DFT results

Calculations on orthorhombic Pb₂Si₂Ge₃C (Fmm2) with PET-OMat-S (machine-learned potential) yield a volume of 23.5 Å³ per atom.

Calculations on orthorhombic CuBiF₄ (Cmmm) (at 12 GPa) with PBEsol yield a volume of 13.4 Å³ per atom.

With PBEsol, we obtain for CsCl-type CaPd (Pm-3m) a volume of 21.0 Å³ per atom.

With PBEsol, we obtain for rhombohedral GdGa₂AlO₆ (R3) a volume of 10.5 Å³ per atom.

Calculations on monoclinic ordered Ge₀.₂₅Si₀.₇₅C (Cm) with PET-MAD-S 1.6 (machine-learned potential) yield a volume of 11.2 Å³ per atom.

With revTPSS, we obtain for trigonal CaAl₂Ge₂ (P3̄m1) a volume of 21.4 Å³ per atom. As measured, CaAl2Ge2 (P-3m1) has a volume of 21.68 Å³/atom (293 K, diffraction).

With PBEsol, we obtain for L12 Ni₃Ge a volume of 11.0 Å³ per atom.

With rev-vdW-DF2, we obtain for GaAlBN3 (P3m1) a volume of 9.1 Å³ per atom.

Calculations on Li4In3GaSe8 (R3m) with PBE yield a volume of 26.3 Å³ per atom.

Calculations on MnO2 (Fd-3m) (-2.25% biaxial strain in the (001) plane) with PBEsol yield a volume of 10.5 Å³ per atom. Experimentally, unstrained MnO2 (P42/mnm) has a volume of 9.25 Å³/atom (diffraction).

With PBEsol, we obtain for Sr2HfZrO6 (P4/mmm) (at 8 GPa) a volume of 13.3 Å³ per atom.

Calculations on Pb2RuSnO6 (P4/mmm) with PBE yield a volume of 13.4 Å³ per atom.

With MACE-MPA-0 (machine-learned potential), we obtain for orthorhombic ordered Sn₀.₂₅Ge₀.₂₅Si₀.₅O₂ (Cmmm) (at 10 GPa) a volume of 9.2 Å³ per atom.

Calculations on trigonal NiAuSn₂ (P3̄m1) with PBE yield a volume of 20.2 Å³ per atom.

Calculations on tetragonal TlGaSb₂ (P4̄m2) with vdW-DF-cx yield a volume of 33.6 Å³ per atom.

Calculations on orthorhombic ordered Ta₀.₅Nb₀.₅O₂ (Pmmm) with MACE-MPA-0 (machine-learned potential) yield a volume of 12.1 Å³ per atom.

Calculations on tetragonal ordered Ga₀.₄Al₀.₆Sb (I4̄m2) (at 6 GPa) with CHGNet 0.3.0 (machine-learned potential) yield a volume of 27.1 Å³ per atom.

Calculations on CaF2-type NiSi₂ with LAK yield a volume of 13.3 Å³ per atom. Measurements on NiSi2 (Fm-3m) find a volume of 13.17 Å³/atom (diffraction).

Calculations on stannite Cu₂MnSnS₄ (I4̄2m) with PBE yield a volume of 20.7 Å³ per atom.

With SevenNet-0 (machine-learned potential), we obtain for tetragonal Cu₂TlS₂ (I4/mmm) a volume of 19.4 Å³ per atom. Measurements on it find a volume of 19.09 Å³/atom (diffraction).

With PBE, we obtain for orthorhombic BaTiO₃ a volume of 13.3 Å³ per atom. Experiment gives BaTiO3 (Amm2) a volume of 12.87 Å³/atom (diffraction).

Calculations on cubic WAu (Pm3̄m) with MACE-MPA-0 (machine-learned potential) yield a volume of 16.9 Å³ per atom.

With rev-vdW-DF2, we obtain for tetragonal CdPbSe₂ (P4mm) (at 4 GPa) a volume of 24.4 Å³ per atom.

Calculations on trigonal Co₃Cu₂ (P3̄m1) with MEAM (force field) yield a volume of 11.4 Å³ per atom.

Calculations on Ta6FeNi (Pm-3) with SevenNet-l3i5 (machine-learned potential) yield a volume of 16.8 Å³ per atom.

Calculations on rhombohedral ordered RuGe₀.₂₅Si₀.₇₅ (R3) (+2.4% biaxial strain in the (11-20) plane) with PET-MAD-S 1.6+D3(BJ) (machine-learned potential) yield a volume of 13.6 Å³ per atom.

With PBEsol, we obtain for cubic GeSe a volume of 21.6 Å³ per atom. In the lab, GeSe (Pnma) shows a volume of 22.91 Å³/atom (diffraction).

With PBEsol, we obtain for monoclinic SnMgGe₂N₄ (Cm) a volume of 13.3 Å³ per atom.

Calculations on 2H-WSe₂ (P6₃/mmc) with optB88-vdW yield a volume of 21.3 Å³ per atom. Experiment gives it a volume of 20.26 Å³/atom (diffraction).

With r²SCAN, we obtain for bct Sn (I4/mmm) a volume of 27.1 Å³ per atom. In the lab, it shows a volume of 29.51 Å³/atom (diffraction).

Calculations on tetragonal ordered Sn₀.₅Si₀.₅C (P4̄m2) with PBEsol yield a volume of 12.9 Å³ per atom.

Calculations on cubic ZrPtSi (F4̄3m) with PBEsol yield a volume of 18.7 Å³ per atom. In the lab, ZrPtSi (Pnma) shows a volume of 16.17 Å³/atom (295 K, diffraction).